First-principles data

We ran r2SCAN on Sn2Si3C3 in Pm (+1% biaxial strain in the (100) plane) and found that its volume is 15.3 Å³ per atom.
When cubic spinel zinc germanate in #227 is calculated with r2SCAN+rVV10, the volume is 10.2 Å³ per atom. In the lab, Zn2GeO4 (R-3) shows a volume of 13.41 Å³/atom (diffraction).
We ran LDA on cubic titanium disulfide in #227 and found that its volume is 17.8 Å³ per atom. As measured, TiS2 (C2/m) has a volume of 39.12 Å³/atom (diffraction).
We ran GFN1-xTB (tight binding) on W2NbS3Se3 in #8 and found that its volume is 17.2 Å³ per atom.
We ran HSE06 on Ni5AuSn6 in #148 (at p = 8 GPa) and found that its volume is 16.8 Å³ per atom.
We ran SevenNet-l3i5+D3(BJ) (machine-learned potential) on BiGaO2S in P4mm and found that its volume is 16.0 Å³ per atom.
When tetragonal germanium phosphide in #107 is calculated with rev-vdW-DF2, the volume is 18.1 Å³ per atom. When GeP (C2/m) is measured, the volume is 20.75 Å³/atom (90 K, diffraction).
When Hf2PdPt3Au2 in #21 is calculated with vdW-DF2, the volume is 18.5 Å³ per atom.
We ran r2SCAN on Mg2Zn3S2Se3 in R3m and found that its volume is 22.7 Å³ per atom.
When In2NSb in #156 is calculated with HSE06, the volume is 22.7 Å³ per atom.
When TiGaB in P-6m2 (+1% biaxial strain in the (0001) plane) is calculated with optB88-vdW, the volume is 12.5 Å³ per atom.
We ran MACE-MPA-0 (machine-learned potential) on Ta2Nb3Ge in #166 and found that its volume is 18.0 Å³ per atom.
When Sc3GaC in #194 is calculated with r2SCAN, the volume is 18.1 Å³ per atom.
We ran PBEsol on AuBiS2 in #166 (-1.5% (0001) biaxial strain) and found that its volume is 27.6 Å³ per atom.
We ran LAK on Nb2C in P-3m1 and found that its volume is 14.7 Å³ per atom.
We ran MS-PBEl on Ti6N in #162 (+0.5% (0001) biaxial strain) and found that its volume is 15.7 Å³ per atom.
When YScIn6 in #123 is calculated with HSE06, the volume is 24.1 Å³ per atom.
We ran HSE06 on Ti5WGa2 in #139 and found that its volume is 16.0 Å³ per atom.
We ran LDA on YCu5Te in #123 and found that its volume is 16.4 Å³ per atom.
When RuGa2 in #70 is calculated with r2SCAN, the volume is 14.0 Å³ per atom.
We ran r2SCAN on NbIrSi2 in Pmc21 and found that its volume is 14.5 Å³ per atom.
We ran r2SCAN+D3(BJ) on In2Al4Se3S3 in #8 and found that its volume is 25.1 Å³ per atom.
When zinc-blende aluminum nitride is calculated with HSEsol, the volume is 10.3 Å³ per atom. In the lab, AlN (P63mc) shows a volume of 10.43 Å³/atom (diffraction).
When ZnTaN2 in #123 is calculated with PBEsol, the volume is 10.1 Å³ per atom.